Computed values

When W2MoSe3STe2 (space group P1) (P1-ordered, unlike-pair fraction 46%) is calculated with PET-OMat-S+D3(BJ) (machine-learned potential), the bulk modulus is 56 GPa. When NbW4V5 (space group P4/mmm) is calculated with DFT-PBEsol, the bulk modulus is 244 GPa. We ran MACE-MPA-0 (machine-learned potential) on Y4In2O (space group P21/m) and found that its bulk modulus is 48 GPa. We ran DFT-PBEsol on Pb3Cl4Br2 (space group P-3m1) and found that its bulk modulus is 40 GPa. When In4AlSb4As (space group I-4m2) is calculated with MACE-MPA-0 (machine-learned potential), the bulk modulus is 45 GPa. We ran MACE-MPA-0 (machine-learned potential) on Mg6Ni2Ag (space group P-3m1) and found that its bulk modulus is 59 GPa. We ran DFT-PBEsol on V2CrCo9 (space group P4/mmm) and found that its bulk modulus is 284 GPa. We ran MACE-MPA-0 (machine-learned potential) on Ta6FeBi2 (space group P-62m) (lattice fixed to that of Ta6FeSb2) and found that its bulk modulus is 238 GPa. We ran PET-OMAD-S (machine-learned potential) on MgScPt4Si2 (space group Amm2) and found that its bulk modulus is 164 GPa. When Zr2PbB (space group R-3m) is calculated with MACE-MPA-0 (machine-learned potential), the bulk modulus is 82 GPa. When Ti2N2BrI (space group Pmm2) is calculated with PET-OMAD-S+D3(BJ) (machine-learned potential), the bulk modulus is 61 GPa. When CdBe3S3Te (space group R3m) is calculated with PET-OMat-S (machine-learned potential), the bulk modulus is 66 GPa. When Lu2CS (space group R-3m) is calculated with PET-MAD-S 1.6 (machine-learned potential), the bulk modulus is 114 GPa. We ran MACE-MPA-0+D3(BJ) (machine-learned potential) on Ag2SrCaMg2Si2N6 (space group C2) and found that its bulk modulus is 121 GPa. When V2Cr2C3 (space group C2/m) is calculated with MACE-MPA-0 (machine-learned potential), the bulk modulus is 260 GPa. When EuB6 (space group Pm-3m) is calculated with DFT-PBEsol, the bulk modulus is 160 GPa. Measurements on EuB6 (Pm-3m) find a bulk modulus of 157 GPa (single crystal, 298 K, X-ray compression). When Ru2CuAl4 (space group I4/mmm) is calculated with PET-OMat-S (machine-learned potential), the bulk modulus is 130 GPa. When Ta2W6NbCo (space group Amm2) is calculated with MACE-MPA-0 (machine-learned potential), the bulk modulus is 284 GPa. When CdHg2ZnTe4 (space group P-4m2) is calculated with DFT-PBEsol, the bulk modulus is 43 GPa. We ran DFT-PBEsol on NaHS (space group P21/m) (on the lattice of NaHSe) and found that its bulk modulus is 8 GPa. We ran PET-OMat-S (machine-learned potential) on Cs2CeCl6 (space group P-3m1) and found that its bulk modulus is 9 GPa. When Hg2ZnTe3 (space group I4/mmm) is calculated with MACE-MPA-0 (machine-learned potential), the bulk modulus is 42 GPa. When Ba2CaAs2 (space group Cmc21) is calculated with PET-OMat-S (machine-learned potential), the bulk modulus is 30 GPa. We ran SevenNet-0 (machine-learned potential) on Ba2Ru2O7 (space group Fd-3m) and found that its bulk modulus is 138 GPa. We ran PET-OMAD-S (machine-learned potential) on simple cubic Bi (space group Pm-3m) and found that its bulk modulus is 46 GPa. In the lab, Bi (I, R-3m) shows a bulk modulus of 31.5 GPa. We ran SevenNet-0 (machine-learned potential) on CsAgF4 (space group P4/mmm) and found that its bulk modulus is 38 GPa. When Sc5Ga3 (space group P4/mmm) is calculated with MACE-MPA-0 (machine-learned potential) (remark: doubtful: it relaxed to a cell whose proportions differ from the given one's by over 8%), the bulk modulus is 68 GPa. We ran MACE-MPA-0 (machine-learned potential) on Mn3Co4 (space group I4/mmm) and found that its bulk modulus is 150 GPa. We ran rev-vdW-DF2 on Zr (space group Fm-3m) and found that its bulk modulus is 93 GPa. Experimentally, Zr (P63/mmc) has a bulk modulus of 93.1 GPa (298 K, ultrasonic sound velocities). When Ti7Sn4 (space group R-3m) is calculated with MACE-MPA-0 (machine-learned potential), the bulk modulus is 103 GPa. We ran DFT-HSE06 on YAl (space group Cmcm) (remark: doubtful: it relaxed to a cell whose proportions differ from the given one's by over 8%) and found that its bulk modulus is 38 GPa. We ran DFT-PBEsol on KLuS2 (space group R-3m) and found that its bulk modulus is 49 GPa.